First-principles data

* Ba2ZrPbO6 (Fm-3m): DFT-PBEsol (remark: doubtful) hole effective mass m_h* harmonically averaged over directions 1.240 m_0
* Au2Ge (P63/mmc): AM05 DOS near E_F (about ±0.2 eV) 0.283 states/eV per atom
* alpha-Si3N4, (0001) in-plane biaxial strain of -1%: HSE06@PBE theoretical direct band gap 6.358 eV; vs experiment: unstrained Si3N4 (P31c): optical gap = 5.6 eV (powder, diffuse reflectance edge)
* zinc blende GaBi, under 4 GPa pressure: rSCAN (remark: doubtful) DOS near E_F (about ±0.2 eV) 0.042 states/eV per atom
* ordered WS0.5Se1.5, two-dimensional crystal: DFT-PBEsol hole effective mass m_h* harmonically averaged over directions 0.410 m_0
* CuPt-ordered Ga2PAs (R3m): DFT-PBEsol bulk modulus K 77 GPa
* Ir4GeSi3 (R3), on the lattice of Co4GeSi3: DFT-PBEsol mean nearest-neighbour distance 2.331 Å, average nearest-neighbor distance at the 13-coordinate Ir site 2.547 Å
* Ruddlesden–Popper Li2SrNb2O7 (I4/mmm), (001) in-plane biaxial strain of +1.5%: DFT-PBEsol (remark: doubtful: the differences between the cells may be largely numerical noise or rounding) m_e* 0.41 m_0
* MgZnSi2N4 (P2_1), -4.5% strain applied along the [001] axis: DFT-PBE a-axis length 5.371 Å, lattice parameter b 5.106 Å, c 6.109 Å, volumetric mass density 4.002 g/cm³, mean nearest-neighbour distance 1.815 Å, minimum first-shell coordination distance d_min of Si 1.732 Å
* WVS2Se2 (P3m1), -1.2% biaxial strain in the (0001) plane: rev-vdW-DF2 mean atomic volume 18.5 A^3/atom
* WGeSi (Cm), ε = +3% along [010], all other strain components zero: MACE-MPA-0 (machine-learned potential) strain energy 18.71 meV per atom, σ (uniaxial, tension positive) 13.28 GPa
* LaLuAl2O6 (I-42m): DFT-PBEsol m_e* 0.69 m_0
* LaNdH6 (R-3m): PET-OMat-S (machine-learned potential) (remark: without LO-TO splitting) highest optical phonon frequency at Γ 1107 1/cm
* NaS (Pm-3m): SevenNet-l3i5 (machine-learned potential) formation energy -0.47 eV atom⁻¹; vs experiment: Na2S2 (P-62m): formation enthalpy = -94.9 kcal/mol (298 K)
* ordered In0.25Sc0.75N (P-6m2), sheared by +1.5% between the [11-20] and [0001] axes: PBE+D3(BJ)-ATM m_e* 0.26 m_0
* ordered Hg0.5Cd0.5Se (P3m1): DFT-PBEsol mean atomic volume 28.5 A^3/atom
* NaLaTi2O6 (I-42m), (100) in-plane biaxial strain of +2.4%: SevenNet-l3i5+D3(BJ) (machine-learned potential) strain energy 13.19 meV per atom, avg. in-plane stress (+ = tension) 7.329 GPa
* TiV2NbO8 (Pm), +3% strain applied along the [001] axis: DFT (LDA) net magnetization 0.21 Bohr magnetons per atom
* AgCuAu2Sn2 (Immm), (010) in-plane biaxial strain of -2%: vdW-DF-cx (remark: doubtful: it relaxed to a cell whose proportions differ from the given one's by over 8%) mean atomic volume 18.8 A^3/atom
* In5P2As2Sb (I-4m2): PET-OMAD-S+D3(BJ) (machine-learned potential) bulk modulus K 59 GPa
* Zn2BiNbN4 (Pm): PET-OMAD-S (machine-learned potential) minimum optical phonon frequency ω_min at the Γ point (imaginary modes negative) 72.01 1/cm
* NbSe2, two-dimensional crystal, under an in-plane biaxial strain of +3.6%: MACE-MPA-0 (machine-learned potential) minimum optical phonon frequency ω_min at the Γ point (imaginary modes negative) 107.3 1/cm
* Cd3Se2Te (P6_3mc): PET-OMat-S (machine-learned potential) mean atomic volume 32.0 A^3/atom
* HfSnGe4Si2O16 (Cm), (100) in-plane biaxial strain of -2%: DFT-PBEsol mean atomic volume 9.5 A^3/atom